Simulation summary

Al2Ga2O8Si (C2/m) / PBE / volume 10 Å³ per atom
zinc tin nitride (R-3m) / MACE-MPA-0 (machine-learned potential) / volume 12 Å³ per atom
Co10NiCu (P3m1), +0.8% biaxial strain in the (0001) plane / EAM (force field) / volume 11 Å³ per atom
BiTi3 (P63/mmc) / PET-OMAD-S (machine-learned potential) / volume 18 Å³ per atom
Ge2NiPt (Pmc21) / PET-OMat-S (machine-learned potential) / volume 15 Å³ per atom
O3PbV (P4mm), ferromagnetic (100) sheets with alternating magnetization / PBE+D3(BJ) / volume 14 Å³ per atom [experiment: O3PbV (P4mm): volume 13.49 Å³/atom (293 K, diffraction)]
AlB5In2N8 (P3m1) / MACE-MPA-0 (machine-learned potential) / volume 9 Å³ per atom
CoGe2HfSi2 (R3m), (11-20) biaxial strain, ε = -2% / PET-MAD-S 1.6 (machine-learned potential) / volume 16 Å³ per atom
Pb3S4Sn (P4/mmm) / PBE / volume 27 Å³ per atom
GaInN3Y (C2/m) / MACE-MPA-0 (machine-learned potential) / volume 13 Å³ per atom
ordered Mg0.5Cd0.5Te (P3m1), at 4 gigapascals / optB88-vdW / volume 32 Å³ per atom
C4Si (R-3m) / GFN1-xTB (tight binding) / volume 8 Å³ per atom
HfO8Si3 (C2) / SevenNet-l3i5 (machine-learned potential) / volume 18 Å³ per atom
IrMn3 (P63/mmc) / PBE / volume 12 Å³ per atom
W3AlC2 (P63/mmc) / LDA / volume 12 Å³ per atom
Li9P2N (R-3m), +1.5% biaxial strain in the (10-10) plane / MACE-MPA-0+D3(BJ) (machine-learned potential) / volume 16 Å³ per atom
Co4NiSi10 (I4/mmm) / PBE / volume 13 Å³ per atom
ordered InTe0.25Se0.5S0.25 (P3m1) / PBE+D3(BJ) / volume 30 Å³ per atom
GaAl2P3 (Cc), +3.6% biaxial strain in the (010) plane / PET-MAD-S 1.6+D3(BJ) (machine-learned potential) / volume 21 Å³ per atom
ordered Cd0.4Mg0.6S0.8Te0.2 (R3m) / PET-OMat-S (machine-learned potential) / volume 26 Å³ per atom
BCo4Y (P6/mmm) / PBE / volume 12 Å³ per atom [experiment: volume 12.54 Å³/atom (diffraction)]
ordered Cd0.5Zn0.5HF (Cmmm) / optB88-vdW / volume 12 Å³ per atom
tin(IV) chloride (P2/c) / LDA / volume 25 Å³ per atom
CoFe2Ni2 (I4mm) / PET-OMat-S (machine-learned potential) / volume 11 Å³ per atom